Simulation summary

WC gives Ge2Al2Se5 in P-3m1, trigonal (remark: doubtful) an electronic DOS in a window of about ±0.2 eV centered on the Fermi energy of 0.044 states/eV per atom. DFT-LDA predicts that NbMoS2Se2 in P-6m2 has an electronic DOS in a window of about ±0.2 eV centered on the Fermi energy of 0.487 states/eV per atom. DFT (PBEsol) predicts that Fe2Pt2Cu3 in I4/mmm, tetragonal (on the lattice of Fe2Pt2Ni3) has an electronic DOS in a window of about ±0.2 eV centered on the Fermi energy of 0.550 states/eV per atom, a spin polarization P close to the Fermi level of -32.57 % and a highest spin moment of any atom of 2.758 μ_B. SCAN gives TaVN2 in P-6m2, hexagonal (at 3 GPa) an electronic DOS in a window of about ±0.2 eV centered on the Fermi energy of 0.064 states/eV per atom. r2SCAN meta-GGA gives RhCu in R-3m (at 12 GPa) an electronic DOS in a window of about ±0.2 eV centered on the Fermi energy of 1.146 states/eV per atom, a mean carrier speed at the Fermi energy of 3.946 10⁵ m/s and a H − H(Cmmm) of -100.5 meV/atom. vdW-DF-cx predicts that MnPtTe2 in Pmma (+2% uniaxial strain along [100]) has an electronic DOS in a window of about ±0.2 eV centered on the Fermi energy of 0.656 states/eV per atom, a spin polarization P close to the Fermi level of -18.24 % and a highest spin moment of any atom of 3.259 μ_B. TPSS predicts that TiNbN2 in P3m1 has an electronic DOS in a window of about ±0.2 eV centered on the Fermi energy of 0.691 states/eV per atom and a mean carrier speed at the Fermi energy of 2.840 10⁵ m/s. DFT (PBEsol) predicts that TaV3C4 in Cmmm, orthorhombic has an electronic DOS in a window of about ±0.2 eV centered on the Fermi energy of 0.495 states/eV per atom. r2SCAN meta-GGA gives TiWCN in R3m, rhombohedral an electronic DOS in a window of about ±0.2 eV centered on the Fermi energy of 0.313 states/eV per atom and a mean carrier speed at the Fermi energy of 6.494 10⁵ m/s. DFT (PBEsol) gives CoNi3GeSi3 in Pm (+2.4% biaxial strain in the (001) plane) an electronic DOS in a window of about ±0.2 eV centered on the Fermi energy of 0.285 states/eV per atom. MS2 predicts that InCuOTe in Pmm2, orthorhombic has an electronic DOS in a window of about ±0.2 eV centered on the Fermi energy of 0.298 states/eV per atom and a mean carrier speed at the Fermi energy of 4.407 10⁵ m/s. DFT (PBEsol) gives Cu2CdZnO4 in P4/mmm, tetragonal an electronic DOS in a window of about ±0.2 eV centered on the Fermi energy of 0.489 states/eV per atom, a polycrystalline shear modulus in the Voigt-Reuss-Hill approximation of 41.51 GPa, a Young's modulus (Voigt–Reuss–Hill average) of 115.4 GPa, an elastic modulus C11 of 217.3 GPa, an elastic modulus C12 of 156.9 GPa and an elastic modulus C13 of 153.5 GPa. DFT (PBE) predicts that a sheet of GaSbTe3 has an electronic DOS in a window of about ±0.2 eV centered on the Fermi energy of 0.373 states/eV per atom. DFT (PBEsol) predicts that a sheet of NbWTe4 (+2% uniaxial strain along a shortest lattice vector) (remark: doubtful: the average over energy may be far from the value at the Fermi level itself, and can even change the other way) has an electronic DOS in a window of about ±0.2 eV centered on the Fermi energy of 0.666 states/eV per atom. LAK predicts that TaMoS3Se in P3m1, trigonal has an electronic DOS in a window of about ±0.2 eV centered on the Fermi energy of 0.385 states/eV per atom. DFT (PBEsol) gives a sheet of HfZrVSe6 (+2% biaxial strain in its plane) an electronic DOS in a window of about ±0.2 eV centered on the Fermi energy of 0.592 states/eV per atom, a spin polarization P close to the Fermi level of 31.92 % and a highest spin moment of any atom of 1.744 μ_B. RPBE gives rutile WO2 in P42/mnm (remark: doubtful) an electronic DOS in a window of about ±0.2 eV centered on the Fermi energy of 0.253 states/eV per atom. r2SCAN meta-GGA predicts that WCo7 in Pmm2, orthorhombic has an electronic DOS in a window of about ±0.2 eV centered on the Fermi energy of 0.872 states/eV per atom, a spin polarization P close to the Fermi level of -45.28 % and a highest spin moment of any atom of 1.974 μ_B. optB86b-vdW predicts that CoPtNi2 in C2/m, monoclinic has an electronic DOS in a window of about ±0.2 eV centered on the Fermi energy of 1.311 states/eV per atom, a mean carrier speed at the Fermi energy of 2.487 10⁵ m/s, a spin polarization P close to the Fermi level of -72.08 % and a highest spin moment of any atom of 1.728 μ_B. vdW-DF-cx predicts that Ga3SbTe6 in R3m, rhombohedral has an electronic DOS in a window of about ±0.2 eV centered on the Fermi energy of 0.399 states/eV per atom. DFT (PBE) gives TiMn5Sn2 in Amm2, orthorhombic (remark: doubtful) an electronic DOS in a window of about ±0.2 eV centered on the Fermi energy of 0.765 states/eV per atom, a spin polarization P close to the Fermi level of -13.35 % and a highest spin moment of any atom of 2.257 μ_B. DFT (PBE) predicts that HfTiSi4 in Amm2, orthorhombic (-1.2% biaxial strain in the (010) plane) has an electronic DOS in a window of about ±0.2 eV centered on the Fermi energy of 0.245 states/eV per atom, a strain-induced change in total energy of 3.605 meV/atom and a mean in-plane stress (negative in compression) of -3.045 GPa. DFT (PBEsol) gives La6ZnSnC2 in P4/mmm, tetragonal an electronic DOS in a window of about ±0.2 eV centered on the Fermi energy of 0.949 states/eV per atom. DFT (PBE) gives AuInSe2 in P3m1, trigonal an electronic DOS in a window of about ±0.2 eV centered on the Fermi energy of 0.191 states/eV per atom. rev-vdW-DF2 gives TaSnTe4 in P2/m, monoclinic an electronic DOS in a window of about ±0.2 eV centered on the Fermi energy of 0.468 states/eV per atom, a polycrystalline shear modulus in the Voigt-Reuss-Hill approximation of 15.20 GPa and a Young's modulus (Voigt–Reuss–Hill average) of 38.92 GPa. SCAN gives VRh2Sn in I4/mmm (+1% biaxial strain in the (001) plane) an electronic DOS in a window of about ±0.2 eV centered on the Fermi energy of 0.674 states/eV per atom, a mean carrier speed at the Fermi energy of 3.165 10⁵ m/s, a spin polarization P close to the Fermi level of 60.41 %, a highest spin moment of any atom of 1.672 μ_B, a strain-induced change in total energy of 2.019 meV/atom and a mean in-plane stress (negative in compression) of 2.479 GPa. r²SCAN+rVV10 predicts that Ti2IrPtSi4 in Pm, monoclinic (+0.5% uniaxial strain along [010]) has an electronic DOS in a window of about ±0.2 eV centered on the Fermi energy of 0.419 states/eV per atom. DFT (PBEsol) predicts that ThCr2Si2 in I4/mmm (+3% biaxial strain in the (001) plane) has an electronic DOS in a window of about ±0.2 eV centered on the Fermi energy of 0.604 states/eV per atom, a highest spin moment of any atom of 2.208 μ_B, a strain-induced change in total energy of 15.82 meV/atom and a mean in-plane stress (negative in compression) of 5.593 GPa. As measured, ThCr2Si2 (I4/mmm) has an ordered moment of 1.2 μB (for Cr, give or take 0.15, at 1.5 K, by neutron diffraction, on a powder). DFT (PBE) gives ReMoSSe3 in P3m1, trigonal an electronic DOS in a window of about ±0.2 eV centered on the Fermi energy of 0.486 states/eV per atom. DFT-LDA predicts that Ta2CrC3 in Immm, orthorhombic (+2% biaxial strain in the (001) plane) has an electronic DOS in a window of about ±0.2 eV centered on the Fermi energy of 0.493 states/eV per atom, a spin polarization P close to the Fermi level of 24.46 % and a highest spin moment of any atom of 1.714 μ_B. revPBE predicts that Ni2AuSn in F-43m, cubic has an electronic DOS in a window of about ±0.2 eV centered on the Fermi energy of 0.655 states/eV per atom and a mean carrier speed at the Fermi energy of 5.575 10⁵ m/s. MS2 predicts that a 2D slab of HfNbSe4 has an electronic DOS in a window of about ±0.2 eV centered on the Fermi energy of 0.380 states/eV per atom.